Simulation summary

Calculations on cubic ZrW$_{2}$O$_{8}$ [P2$_{1}$3, cubic] with HSE06 yield a mean atomic volume of 17.7 Å^3/atom. In experiments on ZrW2O8 (P213), the volume is 17.44 Å³/atom (diffraction). With BEEF-vdW, we obtain for rock-salt LiCl a mean atomic volume of 17.1 Å^3/atom. Experiment gives it a volume of 17.00 Å³/atom (diffraction). With rev-vdW-DF2, we obtain for tetragonal Pb$_{2}$MnO$_{4}$ [P$\bar{4}$2$_{1}$c, tetragonal] a mean atomic volume of 15.2 Å^3/atom. Experimentally, it has a volume of 14.98 Å³/atom (diffraction). With MS2, we obtain for Ti3O5(OH)2 [C2/m] a mean atomic volume of 11.7 Å^3/atom. In the lab, it shows a volume of 11.31 Å³/atom (300 K, diffraction). Calculations on orthorhombic Cs$_{2}$HgSe$_{2}$ [Pbam, orthorhombic] with PBEsol yield a mean atomic volume of 39.7 Å^3/atom. In experiments on it, the volume is 39.83 Å³/atom (100 K, diffraction). With optB88-vdW, we obtain for dimorphite (As$_{4}$S$_{3}$) a mean atomic volume of 26.8 Å^3/atom. In the lab, As4S3 (Pnma) shows a volume of 26.08 Å³/atom (diffraction). Calculations on Hf2Au [I4/mmm] with PBE0 yield a mean atomic volume of 20.5 Å^3/atom. Experimentally, it has a volume of 20.19 Å³/atom (diffraction). Calculations on vacancy-ordered double perovskite Cs$_{2}$TeI$_{6}$ with PBE yield a mean atomic volume of 49.0 Å^3/atom.